DFT results

At the PBEsol level, GeTe₃ (No. 123) shows a volume per atom of 28.9 A^3/atom.
According to PET-OMAD-S (machine-learned potential), Al₃PdSc₃Si₂ (No. 189) has a volume per atom of 16.8 A^3/atom.
According to PBEsol, ZrSSe (Pnma) has a volume per atom of 20.9 A^3/atom.
At the PBEsol level, RuMoGe₄ (No. 11) shows a volume per atom of 15.3 A^3/atom.
According to PBEsol, ZnMgSSe (No. 6) has a volume per atom of 22.5 A^3/atom.
At the PBEsol level, Al₂Ga₂Eu (No. 139) shows a volume per atom of 19.4 A^3/atom.
At the SOGGA level, Pt₃Pd₅Si (No. 44) shows a volume per atom of 14.2 A^3/atom.
At the PET-OMat-S (machine-learned potential) level, RhTa₄Zr₄ (No. 139) shows a volume per atom of 19.4 A^3/atom.
At the PBEsol level, CrInScO₆ (No. 42) shows a volume per atom of 11.9 A^3/atom.
At the r2SCAN level, Al₆As₅N (No. 157) shows a volume per atom of 20.1 A^3/atom.
According to SevenNet-l3i5 (machine-learned potential), Mo₃Nb₂Ta (No. 35) has a volume per atom of 17.0 A^3/atom.
According to MACE-MPA-0 (machine-learned potential), Sc₃C (No. 166) has a volume per atom of 19.9 A^3/atom.
Experimentally, NaO (P-62m) has a volume of 12.48 Å³/atom (diffraction). According to AM05, NaO (No. 12) has a volume per atom of 14.1 A^3/atom.
At the SevenNet-l3i5 (machine-learned potential) level, K₂SCl₄Br₂ (No. 87) shows a volume per atom of 29.5 A^3/atom.
According to PBEsol, δ-Ni2Al3 (P-3m1) has a volume per atom of 13.5 A^3/atom.
At the r2SCAN level, ordered Sr₂Al₂.₅Ga₀.₅ (No. 38) shows a volume per atom of 30.0 A^3/atom.
According to r2SCAN, Mo3WPt8 (Immm) has a volume per atom of 15.4 A^3/atom.
At the PBEsol level, W₃SiGe₅ (No. 5) shows a volume per atom of 14.7 A^3/atom.
At the Stillinger-Weber (force field) level, ZnCd₄S₄Se (No. 44) shows a volume per atom of 24.2 A^3/atom.
According to PET-MAD-S 1.6 (machine-learned potential), AlZn₄Cu₄ (No. 139) has a volume per atom of 12.8 A^3/atom.
At the PBEsol level, Bi₂CaF₈ (No. 139) shows a volume per atom of 15.6 A^3/atom.
According to LDA, ZnLaSn (I4/mmm) has a volume per atom of 24.7 A^3/atom.
According to SevenNet-l3i5 (machine-learned potential), NiCoCeLaN (No. 74) has a volume per atom of 18.2 A^3/atom.
According to PBEsol, Zr2TiMoZn2 (Cmmm) has a volume per atom of 17.0 A^3/atom.